DFT (LDA) run on Sr6AgN in No. 12 finished: volume = 34.9 Å³ per atom
DFT-PBEsol run on RaPbTeO6 in No. 149 finished: volume = 17.2 Å³ per atom
DFT-PBEsol run on In5GaSb6 in No. 21 finished: volume = 33.6 Å³ per atom
CHGNet 0.3.0 (machine-learned potential) run on Y2ZnIn in No. 225, +0.5% (110) biaxial strain finished: volume = 25.2 Å³ per atom
DFT-PBEsol run on SnGe4Se4Te in No. 160, +1.5% (0001) biaxial strain finished: volume = 23.9 Å³ per atom
DFT (LDA) run on KLaO2 in No. 166, under 7.5 GPa pressure finished: volume = 16.3 Å³ per atom; vs experiment: KLaO2 (R-3m) at ambient pressure: volume = 18.49 Å³/atom (diffraction)
DFT-HSE06 run on Cd4Hg2STe5 in No. 156 finished: volume = 33.7 Å³ per atom
r2SCAN+SOC run on TiNbRu6 in No. 123 finished: volume = 14.3 Å³ per atom
HSE12s run on Na2AuCoO4 in No. 8, +0.75% (100) biaxial strain finished: volume = 14.3 Å³ per atom
r2SCAN+D3(BJ) run on Hf3TaS6TeSe in No. 8 finished: volume = 23.1 Å³ per atom
r2SCAN+SOC run on ScCu4Cd in No. 216, -1.2% (110) biaxial strain finished: volume = 14.0 Å³ per atom
DFT-PBEsol run on Sr2TaNbO7 in No. 8, -1.5% (001) biaxial strain finished: volume = 17.4 Å³ per atom
DFT-r2SCAN run on YSc2InN4 in No. 99, +0.75% (001) biaxial strain finished: volume = 12.8 Å³ per atom
modified Tersoff (force field) run on 2H-Si, -3% (10-10) biaxial strain finished: volume = 19.2 Å³ per atom; vs experiment: unstrained Si (Fd-3m): volume = 20.02 Å³/atom (300 K, diffraction)
rVV10 run on alpha-Bi2Se3, under uniaxial strain of -3% in the [0001] direction finished: volume = 29.5 Å³ per atom; vs experiment: unstrained Bi2Se3 (R-3m): volume = 28.38 Å³/atom (diffraction)
DFT-PBEsol run on In3AlN3P in No. 156 finished: volume = 16.2 Å³ per atom
DFT-r2SCAN run on TiRuFeGe in F-43m, +1.5% uniaxial strain along [001] finished: volume = 13.0 Å³ per atom
DFT-HSE06 run on Y2CoPtB in P4/mmm finished: volume = 18.3 Å³ per atom
PET-MAD-S 1.6+D3(BJ) (machine-learned potential) run on Na2LiAs in No. 194 finished: volume = 20.8 Å³ per atom
MACE-MPA-0 (machine-learned potential) run on InGa3BAs5 in No. 160 finished: volume = 23.0 Å³ per atom
DFT-r2SCAN run on TaW3 in No. 123 finished: volume = 16.3 Å³ per atom
r2SCAN+D3(BJ) run on HfTiTe4 in P2/m, at 1.5 GPa finished: volume = 27.6 Å³ per atom
DFT-PBEsol run on In3GaP3As in Pm, -2.25% biaxial strain in the (001) plane finished: volume = 23.9 Å³ per atom
PET-OMat-S (machine-learned potential) run on RbK2InCl4 in No. 10, +1.5% (001) biaxial strain finished: volume = 34.6 Å³ per atom